Computed values

We ran PBEsol on the Ca3IrSn3(001) surface in #12 (14.3 Å film) and found that its D(E) averaged from about 0.2 eV below to about 0.2 eV above E_F is 0.649 states/eV per atom.
When TiZnBi in I4/mmm is calculated with PBEsol, the ΔE_f is -0.20 eV/atom.
When a neutral vacant palladium site (next to 12 Pd) in Pd7Ge in #225 (32-atom cell) is calculated with r2SCAN, the D(E) averaged from about 0.4 eV below to about 0.4 eV above E_F is 1.052 states/eV per atom.
When the MgAg2Cu(100) surface in #139 (10.0 Å film) is calculated with HSE03, the computed bandgap energy is 0.00 eV.
When Cs6BiSbTe6 in #160 is calculated with WC (remark: doubtful: it includes the strain energy of another functional's geometry), the ΔH_mix relative to Cs3SbTe3 (R3m) and Cs3BiTe3 (R3m) is 0.691 meV atom⁻¹.
When BaP3 in #12 is calculated with TPSS (remark: doubtful: it includes the strain energy of another functional's geometry), the ΔE_f is -0.77 eV/atom.
When the ordered In0.4Ga0.4Al0.2As(100) surface in #119 (8.2 Å film) is calculated with PET-OMAD-S (machine-learned potential), the specific surface energy is 0.60 J/m^2.
When a neutral Cu-on-Ge antisite (4-fold site) in Ba2Cu4SnGe3 in P-4m2 (30-atom cell) is calculated with HSE06, the D(E) averaged from about 0.4 eV below to about 0.4 eV above E_F is 0.407 states/eV per atom.
We ran r2SCAN+SOC on chromium dibromide in #136 and found that its net magnetic moment μ is 1.33 μB per atom.
When Ba2Pt4NiGe3 in #115 is calculated with TASK, the D(E) averaged from about 0.4 eV below to about 0.4 eV above E_F is 0.672 states/eV per atom.
When a germanium atom occupying an aluminum lattice site in ScV2AlO6 in #146 (1 in 4) is calculated with r2SCAN (remark: doubtful: the average over energy may be far from the value at the Fermi level itself, and can even change the other way), the D(E) averaged from about 0.4 eV below to about 0.4 eV above E_F is 0.243 states/eV per atom.
We ran HSE06+D3 on a nanosheet of magnesium tungsten oxide in #15 (2 layers) and found that its E_vac − E_VBM is 9.56 eV.
When Sn6SiGe7 in #160 is calculated with GFN1-xTB (tight binding), the Hill-averaged shear modulus G_H is 17.45 GPa, the modulus of elasticity (Hill average) is 47.51 GPa, the elastic constant C11 is 74.73 GPa, the elastic constant C12 is 39.98 GPa, the elastic constant C13 is 48.99 GPa and the elastic constant C33 is 96.90 GPa.
We ran rVV10 on a nanosheet of NbW2S3Te3 in #8 (3 layers) and found that its cleavage energy E_cl is 0.45 J/m^2.
When a neutral H interstitial in MgPt6Pd in Fm-3m (32-atom cell, from the pure elements) is calculated with PET-OMat-S (machine-learned potential), the E_form is 0.40 eV.
We ran r2SCAN on LaRu4Cu3O12 in #204 and found that its cell parameter a is 7.451 Å. Measurements on it find a = 7.478 Å (295 K, powder X-ray diffraction).
We ran BEEF-vdW on the (100) surface of Ti3Se in I-4 (10.1 Å film) (remark: doubtful: it includes the strain energy of another functional's geometry) and found that its specific surface energy is 1.75 J/m^2.
We ran PBEsol on a titanium atom occupying a tin lattice site in strontium tin oxide in #74 (1 in 8) and found that its computed maximum bandgap in the neighbourhood of the Fermi energy is 2.365 eV and its computed HOMO-LUMO energy gap ΔE_HL is 2.365 eV. When undoped SrSnO3 (Pnma) is measured, the band gap is 4.16 eV.
We ran TASK on IrAgCu2Al4 in #156 and found that its D(E) averaged from about 0.4 eV below to about 0.4 eV above E_F is 0.205 states/eV per atom.
We ran LDA on Cu11SbAs4Se16 in P1 and found that its D(E) averaged from about 0.4 eV below to about 0.4 eV above E_F is 0.463 states/eV per atom.
We ran PBEsol on a magnesium atom occupying an arsenic lattice site in Cu3AsSe4 in #121 (1 in 4) and found that its D(E) averaged from about 0.4 eV below to about 0.4 eV above E_F is 0.486 states/eV per atom.
We ran MACE-MPA-0+D3(BJ) (machine-learned potential) on a sulfur atom occupying an oxygen lattice site (site 4 of 11) in Bi4Ta2O11 in #2 (1 in 22) and found that its energy of substitution is 2.55 eV.
We ran TASK on the (11-20) surface of BaSrMgPd in R3m (9.1 Å film) and found that its D(E) averaged from about 0.2 eV below to about 0.2 eV above E_F is 0.574 states/eV per atom.
When an iron atom occupying a copper lattice site in NbIr2Cu in #139 (20% Fe) is calculated with LDA, the D(E) averaged from about 0.4 eV below to about 0.4 eV above E_F is 0.719 states/eV per atom, the spin polarization near E_F is -6.97 %, the net μ_spin per cell is 2.28 Bohr magnetons and the largest atomic spin magnetic moment is 2.018 Bohr magnetons.